When perovskite-type rubidium niobate (Amm2) (+1.2% uniaxial deformation along [001]) is calculated with GGA-PBEsol, the εs is 70.2. When unstrained RbNbO3 (Amm2) is measured, the static permittivity is 76 (powder, 200 K, dielectric measurement).